TiO₂ (titanium oxide) (space group P3₂21) by PET-OMAD-S (machine-learned potential) (remark: without LO-TO splitting) → top optical phonon 967 cm-1; vs measured: TiO2 (rutile, P42/mnm): highest zone-centre phonon 826 cm⁻¹ (B2g, highest Raman-active mode)
ScP2S4I (space group P4/mmm) by SCAN (remark: doubtful: it includes the strain energy of another functional's geometry) → energy of formation -0.52 eV/atom
Hf₂Si₂SO₇ (space group Cm) by SevenNet-l3i5 (machine-learned potential) → energy of formation -2.78 eV/atom
Nd₂HgSnO₆ (neodymium mercury tin oxide) (space group P4/mmm) by MACE-MPA-0 (machine-learned potential) → volume 14.8 Å³/atom
rutile VO₂ (space group P4₂/mnm), +1.5% isotropic strain within the (110) plane by CHGNet 0.3.0 (machine-learned potential) (remark: doubtful: it relaxed to a cell whose proportions differ from the given one's by over 8%) → volume 10.5 Å³/atom; vs measured: unstrained VO2 (P42/mnm): volume 9.77 Å³/atom (diffraction)
HfVO4 (space group I-4m2), no spin by LAK (remark: doubtful: it includes the strain energy of another functional's geometry) → energy relative to the ferromagnetic start 323.1 meV per V atom
SrPbHf₂O₆ (strontium lead hafnium oxide) (space group P4/mmm) by PBEsol (remark: without LO-TO splitting) → top optical phonon 781 cm-1
TaVS5 (space group Pm) by PBEsol → density 4.652 g/cm³, mean distance to the nearest neighbour 2.283 Å, lattice constant a 4.593 Å, lattice constant b 4.152 Å, lattice constant c 7.343 Å, β of the conventional cell 91.54 °
ZrHfO₄ (zirconium hafnium oxide) (space group P4̄m2), +1% isotropic strain within the (001) plane by PBE → energy relative to the unstrained cell 3.662 meV/atom, mean in-plane stress, positive in tension 5.257 GPa
AgBaTeF (space group P4/nmm) by PBE+D3(BJ) → volume 24.5 Å³/atom
AgSc₂GeN₄ (space group P6̄m2) by LDA (remark: doubtful: it includes the strain energy of another functional's geometry) → energy of formation -0.81 eV/atom
In₅P₂As₃ (space group Imm2) by PET-MAD-S 1.6 (machine-learned potential) → energy of formation -0.38 eV/atom
LiGaS2 (space group P21), +3.6% uniaxial strain along [100], other dimensions held by PBEsol → mean distance to the nearest neighbour 2.298 Å, shortest distance from Ga to its first shell of neighbours 2.212 Å, longest distance from Ga to its first shell of neighbours 2.412 Å
Co (space group Fm-3m) by LDA → density of states within about 0.2 eV of the Fermi level 1.210 states/eV per atom, mean Fermi velocity 3.582 10⁵ m/s, spin polarisation near the Fermi level -73.53 %, largest spin moment on one atom 1.655 μB; vs measured: Co (cubic close-packed (fcc), nanocrystalline, Fm-3m): ordered moment 1.8 μB (film, 21.6 nm, for Co, 300 K, SQUID magnetometry)
HfZr2NbSi4 (space group Pmm2) by PET-OMat-S (machine-learned potential) (remark: without LO-TO splitting) → top optical phonon 373 cm-1
marcasite-type RuAs₂ (space group Pnnm) by PET-MAD-S 1.6 (machine-learned potential) → bulk modulus 145 GPa
HgZn3S4 (space group P-4m2), +2.4% biaxial strain in the (001) plane by PBEsol → lattice constant a 3.949 Å, lattice constant c 10.74 Å, density 5.206 g/cm³, mean distance to the nearest neighbour 2.365 Å, shortest distance from S to its first shell of neighbours 2.338 Å, longest distance from S to its first shell of neighbours 2.529 Å
Mg-Ag-Zn compound MgAgZn₂ (space group Fm3̄m), under 4 GPa by PBEsol → lattice constant a 6.227 Å, density 7.235 g/cm³, mean distance to the nearest neighbour 2.696 Å, shortest distance from Zn to its first shell of neighbours 2.696 Å, longest distance from Zn to its first shell of neighbours 2.696 Å, change in volume -4.294 %
wurtzite InP by HSE03 → calculated smallest direct gap 1.395 eV; vs measured: InP (P63mc): band gap 1.42 eV (nanostructure, 300 K, photoluminescence)
VCo2Ge (space group Fm-3m), at 8 GPa by CHGNet 0.3.0 (machine-learned potential) → volume 11.6 Å³/atom
KSbS2 (space group R-3m), on the lattice of KYS2 by PBE → elastic constant C33 69.49 GPa, elastic constant C44 26.81 GPa
ZnCo₄O₇ (zinc cobalt oxide) (space group C2/c) by PBE+U → volume 12.5 Å³/atom
PbSrAsI (space group Pmm2), under 1.5 GPa by PBE → volume 44.5 Å³/atom
Sr₃NbRu₂O₉ (strontium niobium ruthenium oxide) (space group Cmmm), -1% isotropic strain within the (001) plane by revPBE → density of states within about 0.4 eV of the Fermi level 0.349 states/eV per atom, spin polarisation near the Fermi level -43.67 %, largest spin moment on one atom 1.050 μB